DFT results

Task: estimate the DFT (PBEsol) result for Ba2ZnS3 in Pnma, no. 62 (under biaxial strain of +1.6% in the (001) plane).
Answer: V/N 26 Å^3/atom
Experimentally, unstrained Ba2ZnS3 (Pnma) has a volume of 26.74 Å³/atom (diffraction).

Task: estimate the DFT (r2SCAN) result for MgHg2Se3 in Cc, no. 9.
Answer: V/N 28 Å^3/atom

Q: What does MS0 give for SrAg2Al3 in P6/mmm, no. 191?
A: The V/N is 20 Å^3/atom.

Q: What does PET-MAD-S 1.6 (machine-learned potential) give for Y4TiN5 in I4/m?
A: The V/N is 14 Å^3/atom.

Q: What does PET-OMat-S (machine-learned potential) give for LaAlH6 in R-3m?
A: The V/N is 9 Å^3/atom.

Q: What does DFT (r2SCAN) give for Nb2RuIrO8 in Imm2, no. 44 (under biaxial strain of +0.5% in the (001) plane)?
A: The V/N is 11 Å^3/atom.

Q: What does DFT (r2SCAN) give for Ge3SeTe2 in P-3m1, no. 164?
A: The V/N is 25 Å^3/atom.

Q: What does DFT (PBEsol) give for Zr3Sb4 in I4/mmm, no. 139?
A: The V/N is 23 Å^3/atom.

Task: estimate the DFT (r2SCAN) result for CsY5S8 in C2/m, no. 12.
Answer: V/N 27 Å^3/atom

Q: What does rev-vdW-DF2 give for titanium diselenide in P6_3mc, no. 186 (under biaxial strain of -1.6% in the (0001) plane)?
A: The V/N is 21 Å^3/atom.
In the lab, unstrained TiSe2 (P-3m1) shows a volume of 21.60 Å³/atom (diffraction).

Task: estimate the SevenNet-l3i5+D3(BJ) (machine-learned potential) result for ordered Mg0.2Cd0.4Zn0.4O in Cc, no. 9.
Answer: V/N 14 Å^3/atom

Task: estimate the SCAN+rVV10 result for SnC2N4 in Pn-3m, no. 224.
Answer: V/N 28 Å^3/atom

Q: What does DFT (r2SCAN) give for RbFeO6I in P312 (at 5 GPa)?
A: The V/N is 14 Å^3/atom.

Q: What does DFT (r2SCAN) give for NbCu2 in Immm, no. 71?
A: The V/N is 14 Å^3/atom.

Q: What does rVV10 give for C6H5ClN2O2 in Pc, no. 7 (2 GPa)?
A: The V/N is 10 Å^3/atom.
Experiment gives C6H5ClN2O2 (Pc) at ambient pressure a volume of 11.31 Å³/atom (293 K, diffraction).

Task: estimate the DFT (LDA) result for Be2CuAlTe4 in I-42m.
Answer: V/N 24 Å^3/atom

Task: estimate the DFT (PBEsol) result for Ti6Nb3FeRu2 in Cmmm, no. 65.
Answer: V/N 15 Å^3/atom

Q: What does PET-MAD-S 1.6+D3(BJ) (machine-learned potential) give for CsK2InBr4 in I4/mmm, no. 139 (2 GPa)?
A: The V/N is 35 Å^3/atom.

Q: What does PET-OMat-S (machine-learned potential) give for HgZn4S3Se2 in Imm2?
A: The V/N is 23 Å^3/atom.

Q: What does SevenNet-0 (machine-learned potential) give for ordered Mg0.6Hg0.2Zn0.2S in R3m, no. 160?
A: The V/N is 23 Å^3/atom.

Q: What does DFT (PBEsol) give for Ge2Sb2Se5 in Cm, no. 8 (uniaxial strain ∥ [100]: +1%)?
A: The V/N is 25 Å^3/atom.

Q: What does SevenNet-0 (machine-learned potential) give for TiCoGe in P-62m, no. 189 (uniaxial strain ∥ [0001]: -0.8%)?
A: The V/N is 14 Å^3/atom.

Task: estimate the hybrid DFT (HSE06) result for GaSe2 in P1 (+0.8% uniaxial strain along [100]).
Answer: V/N 27 Å^3/atom

Q: What does hybrid DFT (HSE06) give for AgCdAlTe3 in Cm (+0.8% biaxial strain in the (001) plane)?
A: The V/N is 33 Å^3/atom.